Measurements on Bi2GeTe4 (hexagonal, R-3m) find a density of 7.54 g/cm³ (experimental density). With PBEsol, we obtain for Bi$_2$GeTe$_4$ (I$\bar{4}$m2, #119) a length of lattice vector a of 6.134 Å, a c of 12.05 Å, a D$_{calc}$ of 7.331 g cm⁻³ and a mean NN distance of 3.002 Å.

Calculations on La$_2$O$_6$ScTi (P4/mmm, #123) with LDA yield a length of lattice vector a of 3.938 Å, a c of 7.867 Å, a D$_{calc}$ of 6.350 g cm⁻³ and a mean NN distance of 2.114 Å.

Calculations on Ge2Ga2Te5 (P-3m1) (+2.4% biaxial strain in the (0001) plane) with r²SCAN+rVV10 yield a length of lattice vector a of 4.188 Å, a c of 16.31 Å, a D$_{calc}$ of 6.185 g cm⁻³, a mean NN distance of 2.837 Å, a distance from tellurium to the closest atom in its first coordination shell of 2.744 Å and a maximum first-shell bond length around tellurium of 3.097 Å.

Calculations on TaNbW2Mo2 (Amm2) (+1% uniaxial strain along [010]) with PBEsol yield a length of lattice vector a of 3.171 Å, a unit cell dimension b of 4.564 Å, a c of 13.41 Å, a D$_{calc}$ of 14.27 g cm⁻³, a mean NN distance of 2.709 Å and a distance from tantalum to the closest atom in its first coordination shell of 2.766 Å.

With PBE, we obtain for Hf$_5$N$_7$Zr$_2$ (C2/m, #12) a length of lattice vector a of 14.05 Å, a unit cell dimension b of 3.222 Å, a c of 7.898 Å, a D$_{calc}$ of 11.74 g cm⁻³, a mean NN distance of 2.264 Å and a lattice angle β of the conventional cell of 111.9 °.

With PBEsol, we obtain for AlO$_4$ScZn (R3m, #160) a length of lattice vector a of 3.211 Å, a c of 25.20 Å, a D$_{calc}$ of 4.457 g cm⁻³ and a mean NN distance of 1.922 Å.

With PBEsol, we obtain for ZrMoO5 (Pm) a length of lattice vector a of 3.922 Å, a unit cell dimension b of 3.763 Å, a c of 6.477 Å, a D$_{calc}$ of 4.682 g cm⁻³, a mean NN distance of 1.880 Å and a lattice angle β of the conventional cell of 97.61 °.

With PBE+U, we obtain for CrF$_5$LiNa (P$\bar{1}$, #2) a length of lattice vector a of 5.451 Å, a unit cell dimension b of 5.853 Å and a c of 7.367 Å.

Calculations on CoF$_4$Pd (Cmmm, #65) with PBE yield a length of lattice vector a of 6.982 Å, a unit cell dimension b of 7.031 Å, a D$_{calc}$ of 5.070 g cm⁻³, a mean NN distance of 2.039 Å and a maximum first-shell bond length around fluorine of 2.224 Å.

With PBE, we obtain for H$_2$Hf$_2$Pd (I4/mmm, #139) (-1.5% (001) biaxial strain) a length of lattice vector a of 3.158 Å, a c of 12.54 Å, a D$_{calc}$ of 12.37 g cm⁻³, a mean NN distance of 2.229 Å, a distance from hafnium to the closest atom in its first coordination shell of 2.071 Å and a maximum first-shell bond length around hafnium of 2.071 Å.

Calculations on InBi (Pmmn) with PBEsol yield a length of lattice vector a of 5.549 Å, a unit cell dimension b of 6.201 Å, a c of 3.371 Å, a D$_{calc}$ of 9.271 g cm⁻³, a mean NN distance of 3.101 Å and a distance from indium to the closest atom in its first coordination shell of 3.101 Å.

Experiment gives unstrained Ag2S (P21/c) a density of 7.32 g/cm³ (293 K). Calculations on Ag$_2$S (Cmcm, #63) (+2.4% (100) biaxial strain) with PBEsol yield a length of lattice vector a of 4.572 Å, a unit cell dimension b of 7.105 Å, a c of 7.370 Å, a D$_{calc}$ of 6.875 g cm⁻³, a mean NN distance of 2.412 Å and a distance from silver to the closest atom in its first coordination shell of 2.383 Å.

Measurements on unstrained CoCu2Se4Sn (tetragonal, I-42m) find a density of 5.66 g/cm³ (calculated from X-ray cell). With PBEsol, we obtain for CoCu$_2$Se$_4$Sn (Fmm2, #42) (-3% axial strain in the [001] direction) a length of lattice vector a of 8.005 Å, a unit cell dimension b of 8.073 Å, a c of 10.73 Å, a D$_{calc}$ of 5.948 g cm⁻³, a mean NN distance of 2.365 Å and a distance from tin to the closest atom in its first coordination shell of 2.636 Å.

With PBE, we obtain for InO$_4$Ta (Cmmm, #65) (+1% (100) biaxial strain) a length of lattice vector a of 6.807 Å, a unit cell dimension b of 7.168 Å, a c of 3.197 Å, a D$_{calc}$ of 7.658 g cm⁻³, a mean NN distance of 2.027 Å and a distance from indium to the closest atom in its first coordination shell of 2.142 Å.

As measured, BFe (Pnma) has a = 5.501, b = 2.948, c = 4.06 Å (powder X-ray diffraction, on the paper's own axes). As measured, unstrained BFe (Pnma) has a density of 6.75 g/cm³. Calculations on BFe (Pnma, #62) (+1% axial strain in the [001] direction) with PBEsol yield a length of lattice vector a of 5.302 Å, a unit cell dimension b of 2.930 Å, a c of 3.998 Å, a D$_{calc}$ of 7.130 g cm⁻³, a mean NN distance of 1.953 Å and a distance from iron to the closest atom in its first coordination shell of 2.114 Å.

With PBE, we obtain for O$_8$Si$_3$Zr (Fmm2, #42) (-1% axial strain in the [001] direction) a length of lattice vector a of 5.498 Å, a unit cell dimension b of 13.08 Å, a c of 13.89 Å, a D$_{calc}$ of 2.017 g cm⁻³, a mean NN distance of 1.649 Å and a distance from oxygen to the closest atom in its first coordination shell of 1.618 Å.

Calculations on ordered Mg$_{0.6}$Zn$_{0.4}$O (C2/m, #12) with PBEsol yield a length of lattice vector a of 9.941 Å, a unit cell dimension b of 2.998 Å, a c of 7.328 Å, a D$_{calc}$ of 4.957 g cm⁻³, a mean NN distance of 2.106 Å and a lattice angle β of the conventional cell of 119.5 °.

With rev-vdW-DF2, we obtain for ordered Ge$_{0.4}$Si$_{0.6}$C (R3m, #160) a length of lattice vector a of 2.991 Å, a c of 46.53 Å, a D$_{calc}$ of 4.002 g cm⁻³ and a mean NN distance of 1.815 Å.

With PBE, we obtain for O$_5$TiW (Pmm2, #25) a length of lattice vector a of 3.837 Å, a unit cell dimension b of 12.80 Å, a c of 3.851 Å, a D$_{calc}$ of 5.473 g cm⁻³ and a mean NN distance of 1.823 Å.

Calculations on SnGeSiS6 (Cc) (at 2 GPa) with PBE yield a length of lattice vector a of 12.72 Å, a unit cell dimension b of 12.64 Å, a c of 5.843 Å, a D$_{calc}$ of 3.226 g cm⁻³, a mean NN distance of 2.204 Å and a distance from silicon to the closest atom in its first coordination shell of 2.127 Å.

Calculations on ordered Sn$_{1.5}$Ge$_{0.5}$C (P6$_3$mc, #186) (+1.5% (11$\bar{2}$0) biaxial strain) with PBEsol yield a length of lattice vector a of 3.785 Å, a c of 19.51 Å, a D$_{calc}$ of 6.300 g cm⁻³, a mean NN distance of 2.273 Å, a distance from germanium to the closest atom in its first coordination shell of 2.534 Å and a maximum first-shell bond length around germanium of 2.682 Å.

With PBE, we obtain for BaSrTi2O6 (P4mm) (+1.6% biaxial strain in the (001) plane) a length of lattice vector a of 5.700 Å, a c of 3.997 Å, a D$_{calc}$ of 5.328 g cm⁻³, a mean NN distance of 2.101 Å, a distance from oxygen to the closest atom in its first coordination shell of 1.848 Å and a maximum first-shell bond length around oxygen of 2.019 Å.

Calculations on FPTa (P3m1, #156) (-1% axial strain in the [1$\bar{1}$00] direction) with PBE+D3(BJ) yield a length of lattice vector a of 3.215 Å, a c of 5.473 Å, a D$_{calc}$ of 7.782 g cm⁻³, a mean NN distance of 2.322 Å, a distance from phosphorus to the closest atom in its first coordination shell of 2.432 Å and a maximum first-shell bond length around phosphorus of 2.432 Å.

Calculations on HfN$_3$VZr (P3m1, #156) (-0.8% (0001) biaxial strain) with r²SCAN (remark: doubtful) yield a length of lattice vector a of 3.130 Å, a c of 7.568 Å, a D$_{calc}$ of 9.379 g cm⁻³, a mean NN distance of 2.174 Å, a distance from zirconium to the closest atom in its first coordination shell of 2.230 Å and a maximum first-shell bond length around zirconium of 2.300 Å.

With PBEsol, we obtain for Si2CGe (Pm) (at 4.5 GPa) a length of lattice vector a of 5.710 Å, a unit cell dimension b of 3.415 Å, a c of 6.069 Å, a D$_{calc}$ of 3.952 g cm⁻³, a mean NN distance of 2.030 Å and a distance from silicon to the closest atom in its first coordination shell of 1.898 Å.

In experiments on O5V2 (rhombic, Pmmn), the density is 3.357 g/cm³ (291 K). With PBEsol, we obtain for O$_5$V$_2$ (Pbam, #55) a length of lattice vector a of 5.152 Å, a unit cell dimension b of 11.68 Å, a c of 3.237 Å, a D$_{calc}$ of 3.102 g cm⁻³ and a mean NN distance of 1.697 Å.

With PBEsol, we obtain for NbMoN2 (Cm) (-2% biaxial strain in the (001) plane) a length of lattice vector a of 12.20 Å, a unit cell dimension b of 2.820 Å, a c of 7.613 Å, a D$_{calc}$ of 9.082 g cm⁻³, a mean NN distance of 2.135 Å and a distance from niobium to the closest atom in its first coordination shell of 2.138 Å.

With rev-vdW-DF2, we obtain for PbSiSb2 (R3m) a length of lattice vector a of 4.159 Å, a c of 28.11 Å, a D$_{calc}$ of 5.664 g cm⁻³ and a mean NN distance of 2.700 Å.

With PBEsol, we obtain for Pb5Se2Te3 (C2/m) a length of lattice vector a of 14.09 Å, a unit cell dimension b of 6.327 Å, a c of 9.965 Å, a D$_{calc}$ of 8.328 g cm⁻³, a mean NN distance of 3.086 Å and a lattice angle β of the conventional cell of 134.9 °.

With r²SCAN, we obtain for CN$_2$Nb$_4$ (I4/mmm, #139) (-1.5% (001) biaxial strain) a length of lattice vector a of 4.355 Å, a c of 8.775 Å, a D$_{calc}$ of 8.215 g cm⁻³, a mean NN distance of 2.154 Å, a distance from nitrogen to the closest atom in its first coordination shell of 2.179 Å and a maximum first-shell bond length around nitrogen of 2.194 Å.

Calculations on CMoNTi (P3m1, #156) (+1% axial strain in the [1$\bar{1}$00] direction) with PBE yield a length of lattice vector a of 2.955 Å, a c of 11.04 Å, a D$_{calc}$ of 6.799 g cm⁻³, a mean NN distance of 2.161 Å, a distance from titanium to the closest atom in its first coordination shell of 2.127 Å and a maximum first-shell bond length around titanium of 2.242 Å.

Calculations on FeK$_2$LiP$_2$ (Ibam, #72) with PBE yield a length of lattice vector a of 6.073 Å, a unit cell dimension b of 14.98 Å and a c of 5.843 Å.